Computed values

- Ba2CoWO6 in Fm-3m: PBE volume 13.6 Å^3/atom [experimental value: volume 13.30 Å³/atom (diffraction)]
- NaMn3Ru3P4 in P-6m2: PBE net magnetization 0.00 μB per atom
- Co2H in Pnnm: r2SCAN largest local moment 1.70 μ_B, J_s 1.66 T, absolute spin polarisation at the Fermi level 64 %, energy advantage of parallel spin alignment over the best alternative arrangement 207 meV per magnetic atom
- Ca2SiO4 in Fddd: r2SCAN volume 13.1 Å^3/atom [experimental value: Ca2SiO4 (P21/c): volume 12.32 Å³/atom (diffraction)]
- VCr2GeB4 in Pmmm, without spin polarization: r2SCAN volume 8.7 Å^3/atom
- RbBiIn2O6 in P6_3/m: r2SCAN density ρ 5.45 g/cm³, decomposition energy (negative if stable) 37 meV atom⁻¹, cohesive energy E_c 4.01 eV per atom
- BaNiC2 in I-4m2: r2SCAN bulk modulus B 62 GPa
- SmZn5 in P6/mmm: PBE volume 17.5 Å^3/atom [experimental value: volume 17.68 Å³/atom (diffraction)]
- TaWB2 in Amm2: r2SCAN G 216 GPa, Young's modulus of elasticity 532 GPa
- Ta9C8O2 in R-3m: r²SCAN+rVV10 density ρ 13.63 g/cm³, cohesive energy E_c 8.52 eV per atom, electronic density of states at the Fermi level N(E_F) 0.284 per eV per atom
- barite-type CaSO4: r2SCAN density ρ 3.20 g/cm³, decomposition energy (negative if stable) 44 meV atom⁻¹, cohesive energy E_c 5.08 eV per atom [experimental value: CaSO4 (Cmcm): cohesive energy 2887.8 kJ/mol (298 K, enthalpy of atomisation at 298.15 K); CaSO4 (anhydrite, Cmcm): density 3 g/cm³]
- K3Na2Mn2I9 in R3: r2SCAN theoretical minimum vertical gap between the valence and conduction bands 3.05 eV
- EuPbBi2 in P4/mmm: r²SCAN+rVV10 formation energy from the elements -0.55 eV per atom
- PNH2I2 in Cm: rev-vdW-DF2 net magnetization 0.00 μB per atom
- Ba3CoO4 in R-3c: r2SCAN largest local moment 2.22 μ_B, J_s 0.23 T, energy advantage of parallel spin alignment over the best alternative arrangement 1 meV per magnetic atom
- SrNiF6 in R-3m: r²SCAN+U net magnetization 0.00 μB per atom